First-principles data

PBEsol run on ordered GeS0.5Te0.5 (#8), uniaxial [100] strain of +2.4% finished: average volume per atom = 23.0 A^3/atom
PBEsol run on Zr2PbO3 (#187) finished: heat of formation = -2.23 eV per atom
r2SCAN+rVV10 run on ordered Sb2Se0.5Te2.5 (#8) finished: reciprocal of the direction-averaged inverse hole effective mass = 0.167 mₑ
r2SCAN run on ordered Zr0.5Ti0.5O2 (#12), ε_biax = +1.5% in the (010) plane, all other strains zero finished: strain energy = 7.639 meV per atom, avg. in-plane stress (+ = tension) = 5.894 GPa
PBEsol run on PbSnNb2O6 (#123), (100)-plane biaxial strain: +0.8% finished: average volume per atom = 13.2 A^3/atom
MACE-MPA-0 (machine-learned potential) run on Cd5OSe4 (#139) finished: average volume per atom = 22.0 A^3/atom
PBEsol run on MnNi3O4 (P2/m) finished: average volume per atom = 9.1 A^3/atom
HSE06@PBE run on ordered CdS0.25Se0.25Te0.5 (#6), under 0.5 GPa pressure finished: computed E_g^dir = 1.039 eV
LDA run on La2MnAlO6 (#123) finished: magnetic moment per atom = 0.25 μ_B/atom
revPBE+D3(BJ) run on InB3N3Sb (#25) finished: DOS within ~0.2 eV of E_F = 0.185 states/eV per atom
PET-MAD-S 1.6 (machine-learned potential) run on FeB-type TiSi (Pnma), -0.75% uniaxial strain along [001] finished: average volume per atom = 14.8 A^3/atom
PBE run on ordered Sn0.5Ge0.5 (#119) finished: DOS within ~0.2 eV of E_F = 0.426 states/eV per atom, ⟨v_F⟩ = 12.57 10⁵ m/s
PET-OMat-S (machine-learned potential) run on HfTiTaN3 (#156) finished: heat of formation = -1.51 eV per atom
GFN1-xTB (tight binding) run on Ge3C2 (#8), (001)-plane biaxial strain: -0.75% (remark: doubtful: it relaxed to a cell whose proportions differ from the given one's by over 8%) finished: DOS within ~0.2 eV of E_F = 0.139 states/eV per atom, strain energy = 0.665 meV per atom, avg. in-plane stress (+ = tension) = -1.024 GPa
PBEsol run on Fe2CoMn (#123) (remark: doubtful) finished: average volume per atom = 10.5 A^3/atom
LDA run on WSTe (#187), (0001)-plane biaxial strain: +2.4% finished: average volume per atom = 21.0 A^3/atom
LDA run on HfWTi2O8 (Cm), +4.5% uniaxial strain along [010] finished: average volume per atom = 12.6 A^3/atom
r2SCAN run on ordered Ga0.75Al0.25N (#156), (0001)-plane biaxial strain: +1% finished: computed VBM–CBM gap = 2.74 eV; vs lab value: Ga0.75Al0.25N (alloy, P63mc): band gap = 3.95 eV (film, 106 nm, 300 K, spectroscopic ellipsometry)
PBEsol run on GeSi3O8 (Cmmm), +0.8% biaxial strain in the (001) plane finished: distance from Si to its farthest first-shell neighbor = 1.868 angstrom, ε_zz (z normal to the (001) plane) = -0.426 %
PBEsol run on KBe2BO3F2 (#155), under 20 GPa pressure finished: static dielectric constant ε_0 = 5.3
MACE-MPA-0 (machine-learned potential) run on HfTi5N6 (#2) (remark: without LO-TO splitting) finished: highest optical phonon frequency at Γ = 617 cm⁻¹
PBEsol run on RbBiO3 (#221) finished: average volume per atom = 15.5 A^3/atom
r2SCAN+rVV10 run on Ta2SnTiO8 (#121) finished: reciprocal of the direction-averaged inverse hole effective mass = 3.894 mₑ
PBE run on GaP (R-3m) (remark: doubtful: it includes the strain energy of another functional's geometry) finished: total energy per atom referenced to the zinc-blende (B3) structure = 120.5 meV per atom
SevenNet-l3i5 (machine-learned potential) run on Fe2CoNi3B6 (#38) finished: G_Hill = 81.31 GPa, isotropic Young's modulus in the Voigt–Reuss–Hill (VRH) scheme = 220.4 GPa, ν_VRH = 0.355, polycrystalline longitudinal sound velocity = 7.171 km/s, transverse sound velocity v_t of the polycrystalline aggregate = 3.398 km/s, Debye temperature from elastic constants = 567.1 K
GFN1-xTB (tight binding) run on α-Si3N4 (P31c), +3% shear strain between [1-100] and [0001] finished: effective mass of electrons = 0.86 mₑ; vs lab value: Si3N4 (amorphous): electron mass = 0.5 m_e (film, approximate value)
PW91 run on KNa3Ga6 (I4mm) finished: computed VBM–CBM gap = 0.00 eV
SevenNet-0 (machine-learned potential) run on ThOs2Ge2 (#139) finished: bulk modulus B_0 = 146 GPa
PBE+D3(BJ) run on TiPtS4 (#10) finished: heat of formation = -0.85 eV per atom
PBE run on Ir3PdGeSi3 (#6) (remark: doubtful: it includes the strain energy of another functional's geometry) finished: heat of formation = -0.56 eV per atom
PBE run on CuPt-ordered InP0.5As0.5, ε_biax = +3% in the (0001) plane, all other strains zero finished: lowest zone-center optical phonon frequency (negative if imaginary) = 49.77 cm⁻¹
optB88-vdW run on Ge2SbInTe5 (#156) (remark: doubtful: it includes the strain energy of another functional's geometry) finished: heat of formation = -0.17 eV per atom